Simulation summary

LaYAg₂ (space group Fm3̄m, #225) | PET-MAD-S 1.6 (machine-learned potential) | longitudinal wave speed c_L in a polycrystal 3.291 km s⁻¹ | shear sound speed (polycrystalline) 1.556 km s⁻¹ | θ_D from the mean sound velocity 176.2 K
Sc₆As₂Se₃S (space group C2, #5) | DFT (PBEsol) | longitudinal wave speed c_L in a polycrystal 5.786 km s⁻¹ | shear sound speed (polycrystalline) 3.321 km s⁻¹ | θ_D from the mean sound velocity 409.6 K
Al4GaB5P8As2 (space group Cm) | MACE-MPA-0 (machine-learned potential) | longitudinal wave speed c_L in a polycrystal 6.668 km s⁻¹ | shear sound speed (polycrystalline) 3.404 km s⁻¹ | θ_D from the mean sound velocity 446.6 K
SnCoGe (space group F-43m) | MACE-MPA-0 (machine-learned potential) | longitudinal wave speed c_L in a polycrystal 4.252 km s⁻¹ | shear sound speed (polycrystalline) 2.087 km s⁻¹ | θ_D from the mean sound velocity 268.9 K
V6Cr4MoIn (space group Immm) | DFT (PBEsol) | longitudinal wave speed c_L in a polycrystal 6.195 km s⁻¹ | shear sound speed (polycrystalline) 2.838 km s⁻¹ | θ_D from the mean sound velocity 404.3 K
MnB₄ (space group Pnnm, #58) | r2SCAN meta-GGA | longitudinal wave speed c_L in a polycrystal 11.82 km s⁻¹ | shear sound speed (polycrystalline) 7.617 km s⁻¹ | θ_D from the mean sound velocity 1289 K; vs experiment: MnB4 (monoclinic, P21/c): Debye temperature = 1095 K (calorimetric, thermal-relaxation calorimetry)
Fe5Co (space group P-1) | r2SCAN meta-GGA | longitudinal wave speed c_L in a polycrystal 6.121 km s⁻¹ | shear sound speed (polycrystalline) 3.294 km s⁻¹ | θ_D from the mean sound velocity 484.4 K
Hg₂MgZnSe₄ (space group I4̄, #82) | DFT (PBEsol) | longitudinal wave speed c_L in a polycrystal 3.471 km s⁻¹ | shear sound speed (polycrystalline) 1.648 km s⁻¹ | θ_D from the mean sound velocity 185.3 K
CmCd3O4 (space group Pm-3m) | DFT (PBEsol) | longitudinal wave speed c_L in a polycrystal 4.541 km s⁻¹ | shear sound speed (polycrystalline) 2.186 km s⁻¹ | θ_D from the mean sound velocity 303.4 K
Mn₃Pd₇ (space group C2/m, #12) | DFT (PBEsol) (remark: not the ground state) | longitudinal wave speed c_L in a polycrystal 4.908 km s⁻¹ | shear sound speed (polycrystalline) 2.419 km s⁻¹ | θ_D from the mean sound velocity 332.8 K
TaTi₂Cr₃P₃ (space group Amm2, #38) | DFT (PBEsol) | longitudinal wave speed c_L in a polycrystal 7.495 km s⁻¹ | shear sound speed (polycrystalline) 4.360 km s⁻¹ | θ_D from the mean sound velocity 619.2 K
HfIrCoIn (space group F4̄3m, #216) | SevenNet-l3i5 (machine-learned potential) | longitudinal wave speed c_L in a polycrystal 3.942 km s⁻¹ | shear sound speed (polycrystalline) 1.402 km s⁻¹ | θ_D from the mean sound velocity 186.5 K
B1 SrS | HSE06 hybrid DFT | longitudinal wave speed c_L in a polycrystal 5.189 km s⁻¹ | shear sound speed (polycrystalline) 3.084 km s⁻¹ | θ_D from the mean sound velocity 336.9 K
La4Ru4SnGeSi2 (space group I4mm) | DFT (PBEsol) | longitudinal wave speed c_L in a polycrystal 4.071 km s⁻¹ | shear sound speed (polycrystalline) 2.193 km s⁻¹ | θ_D from the mean sound velocity 260.8 K
Ba3CaPt6Cu2 (space group R3m) | DFT (PBEsol) | longitudinal wave speed c_L in a polycrystal 3.666 km s⁻¹ | shear sound speed (polycrystalline) 1.825 km s⁻¹ | θ_D from the mean sound velocity 226.4 K
La₂InGa (space group Fm3̄m, #225) | PET-OMat-S (machine-learned potential) | longitudinal wave speed c_L in a polycrystal 3.342 km s⁻¹ | shear sound speed (polycrystalline) 1.687 km s⁻¹ | θ_D from the mean sound velocity 182.9 K
ThNiPb (space group F4̄3m, #216) | SevenNet-l3i5 (machine-learned potential) | longitudinal wave speed c_L in a polycrystal 3.711 km s⁻¹ | shear sound speed (polycrystalline) 1.722 km s⁻¹ | θ_D from the mean sound velocity 198.9 K
KCl | r2SCAN meta-GGA | longitudinal wave speed c_L in a polycrystal 4.077 km s⁻¹ | shear sound speed (polycrystalline) 2.288 km s⁻¹ | θ_D from the mean sound velocity 240.9 K; vs experiment: longitudinal speed of sound = 3.947 km/s (rock salt, single crystal, 298 K, Hill average of single-crystal elastic constants, ultrasonic pulse), transverse speed of sound = 2.182 km/s (rock salt, 298 K, Hill average from single-crystal elastic constants, ultrasonic pulse), Debye temperature = 227 K (from elastic constants)
MnFe₃Ni₂ (space group C2/m, #12) | DFT (PBEsol) (remark: doubtful) | longitudinal wave speed c_L in a polycrystal 6.336 km s⁻¹ | shear sound speed (polycrystalline) 3.628 km s⁻¹ | θ_D from the mean sound velocity 545.4 K
La₂YB₆ (space group R3̄m, #166) | DFT (PBEsol) | longitudinal wave speed c_L in a polycrystal 6.526 km s⁻¹ | shear sound speed (polycrystalline) 3.927 km s⁻¹ | θ_D from the mean sound velocity 550.9 K
Sc₃Cu₃SeS₅ (space group P31m, #157) | DFT (PBEsol) | longitudinal wave speed c_L in a polycrystal 5.764 km s⁻¹ | shear sound speed (polycrystalline) 2.960 km s⁻¹ | θ_D from the mean sound velocity 376.6 K
MgZn₅GeO₈ (space group Immm, #71) | DFT (PBEsol) | longitudinal wave speed c_L in a polycrystal 6.479 km s⁻¹ | shear sound speed (polycrystalline) 3.351 km s⁻¹ | θ_D from the mean sound velocity 514.8 K
Ca₂Pd₂Al₄SiGe (space group Amm2, #38) | DFT (PBEsol) | longitudinal wave speed c_L in a polycrystal 5.852 km s⁻¹ | shear sound speed (polycrystalline) 3.288 km s⁻¹ | θ_D from the mean sound velocity 412.3 K
HfTi₂CrC₄ (space group C2/m, #12) | DFT (PBEsol) | longitudinal wave speed c_L in a polycrystal 7.950 km s⁻¹ | shear sound speed (polycrystalline) 4.773 km s⁻¹ | θ_D from the mean sound velocity 727.7 K
CrMn₂Ga (space group P4/mmm, #123) | DFT (PBEsol) (remark: doubtful) | longitudinal wave speed c_L in a polycrystal 6.505 km s⁻¹ | shear sound speed (polycrystalline) 3.396 km s⁻¹ | θ_D from the mean sound velocity 503.1 K
HfZrRuCo (space group F4̄3m, #216) | PET-OMat-S (machine-learned potential) | longitudinal wave speed c_L in a polycrystal 4.834 km s⁻¹ | shear sound speed (polycrystalline) 2.438 km s⁻¹ | θ_D from the mean sound velocity 318.1 K
NbIrPb (space group F4̄3m, #216) | DFT-LDA | longitudinal wave speed c_L in a polycrystal 4.422 km s⁻¹ | shear sound speed (polycrystalline) 2.120 km s⁻¹ | θ_D from the mean sound velocity 260.6 K
CaCu3Si3GeO12 (space group R-3) | DFT (PBEsol) | longitudinal wave speed c_L in a polycrystal 9.106 km s⁻¹ | shear sound speed (polycrystalline) 5.342 km s⁻¹ | θ_D from the mean sound velocity 859.5 K
Ti₄TaNbP₂ (space group Amm2, #38) | HSE06 hybrid DFT | longitudinal wave speed c_L in a polycrystal 6.698 km s⁻¹ | shear sound speed (polycrystalline) 3.740 km s⁻¹ | θ_D from the mean sound velocity 499.1 K
Lu₄AlGa₃C₄ (space group Cm, #8) | DFT (PBEsol) | longitudinal wave speed c_L in a polycrystal 5.041 km s⁻¹ | shear sound speed (polycrystalline) 3.114 km s⁻¹ | θ_D from the mean sound velocity 417.3 K
In₃AlSbAs₃ (space group Amm2, #38) | PET-OMAD-S (machine-learned potential) | longitudinal wave speed c_L in a polycrystal 4.056 km s⁻¹ | shear sound speed (polycrystalline) 2.192 km s⁻¹ | θ_D from the mean sound velocity 238.8 K
Na3VBr6 (space group C2) | DFT (PBEsol) | longitudinal wave speed c_L in a polycrystal 2.438 km s⁻¹ | shear sound speed (polycrystalline) 1.413 km s⁻¹ | θ_D from the mean sound velocity 152.6 K